DFT results

Sr<sub>2</sub>Mg<sub>2</sub>Ag<sub>3</sub>AuZn<sub>2</sub> (C2) by PET-MAD-S 1.6 (machine-learned potential) → shear modulus (Hill average) 16.45 GPa, Young's modulus (Hill average) 44.31 GPa, highest zone-centre vibration of the computed cell 218.4 cm⁻¹, energy of mixing from SrMgAg2Zn and SrMgAu2Zn in the Imm2 structure -14.33 meV/atom, Poisson's ratio (Hill average) 0.347, longitudinal speed of sound in a polycrystal 3.312 km/s
WMoSSe<sub>3</sub> (P2<sub>1</sub>/m), isolated sheet, 1 layer by HISS → theoretical smallest direct gap 2.195 eV, hole mass (harmonic mean over directions) 0.433 m_e
Pt12GaSn3 (P4/mmm), neutral Sn vacancy (site 1 of 2), 32-atom cell, from the pure elements by DFT-PBEsol → defect formation energy 2.9 eV
BaCrS<sub>3</sub> (P6<sub>3</sub>/mmc) by DFT-PBEsol → lowest optical phonon at the zone centre (negative if imaginary) -48.89 cm⁻¹
SnGe<sub>4</sub> (I4<sub>1</sub>/a), (1 0 0)-oriented surface, 9.2 Å film, hydrogen-capped by DFT-r2SCAN → distance between the film's outermost nuclei other than H 8.415 Å, shortest distance between two atoms other than H 2.425 Å
Ta2Nb3Ru5 (P2/m), neutral Ta-on-Ru antisite (next to 4 Nb, 6 Ru and 4 Ta), 30-atom cell by DFT-PBEsol → density of states within about 0.4 eV of the Fermi level 0.744 states/eV per atom
In<sub>2</sub>Po<sub>5</sub> (C2/m), isolated sheet, 2 layers by HSE12 → theoretical smallest direct gap 1.566 eV
MgV2Cl6 (C2/m), sheet, 2 layers by DFT (LDA) (remark: not the ground state) → electron affinity 3.6 eV
Ba<sub>2</sub>TiNbO<sub>6</sub> (Fm-3m), neutral vacant barium site (VBa), 40-atom cell by r2SCAN+SOC → density of states within about 0.4 eV of the Fermi level 0.180 states/eV per atom
titanium monoxide (TiO) (P-62m), substitutional niobium impurity at the titanium site (NbTi) (3-fold site), 1 in 18 by DFT-PBEsol → substitution energy 1.8 eV
Co<sub>2</sub>Ge<sub>3</sub> (C2/c) by BEEF-vdW (remark: doubtful: it includes the strain energy of another functional's geometry) → energy of formation -0.1 eV per atom
SrAl2As2 (P63/mmc) by DFT-r2SCAN → theoretical band gap 0.5 eV
CoPt<sub>5</sub> (Cmmm), (0 1 0)-oriented surface, 17.4 Å film by DFT (LDA) → density of states within about 0.2 eV of the Fermi level 1.484 states/eV per atom, spin polarisation near the Fermi level -29.02 %, largest spin moment on one atom 2.019 μB
CsKPdH<sub>2</sub> (I4mm) by DFT-r2SCAN → hole mass (harmonic mean over directions) 1.758 m_e
Cd<sub>2</sub>Zn<sub>3</sub>S<sub>2</sub>Te<sub>3</sub> (R3m), (11-20)-oriented surface, 6.3 Å film by HISS → electron affinity 3.4 eV
Sc<sub>3</sub>GeS<sub>2</sub> (P-3m1) by OFR2 → density of states within about 0.4 eV of the Fermi level 0.409 states/eV per atom
MoRu<sub>4</sub>Co (P-6m2), (11-20)-oriented surface, 5.4 Å film by r2SCAN+rVV10 → work function 4.5 eV
Cu<sub>2</sub>HfS<sub>3</sub> (C2/m), (1 1 0)-oriented surface, 10.8 Å film by DFT (LDA) → theoretical band gap 0.9 eV
VMoNbS<sub>6</sub> (Cm), isolated sheet, 2 layers by r2SCAN+D3(BJ) (remark: doubtful) → work function 6.0 eV
NaTePO<sub>5</sub> (P-1) by DFT-HSE06 → theoretical band gap 5.2 eV [experiment: band gap 3.83 eV (powder, 298 K, UV-vis-NIR diffuse reflectance)]
RhCo<sub>2</sub>Al<sub>4</sub> (R-3m), neutral vacant cobalt site (VCo), 28-atom cell, from the pure elements by BEEF-vdW (remark: doubtful: it includes the strain energy of another functional's geometry) → defect formation energy 0.9 eV
NaFeSe<sub>2</sub>O<sub>8</sub> (C2/m), substitutional fluorine impurity at the oxygen site (FO) (site 3 of 3), 1 in 24 by r2SCAN+rVV10 → net spin moment of the cell 14 μB, largest spin moment on one atom 3.921 μB
CaSb<sub>2</sub>F<sub>12</sub> (P-1) by PET-MAD-S 1.6+D3(BJ) (machine-learned potential) (remark: without LO-TO splitting) → top optical phonon 702 cm⁻¹
Mg<sub>3</sub>Pb<sub>3</sub>P<sub>2</sub>TeO<sub>14</sub> (P321), substitutional antimony impurity at the phosphorus site (SbP), 1 in 4 by ωB97X → theoretical widest gap near the Fermi level 9.130 eV, theoretical gap between filled and empty levels 9.130 eV [experiment: undoped Mg3Pb3P2TeO14 (trigonal, P321): band gap 4.96 eV]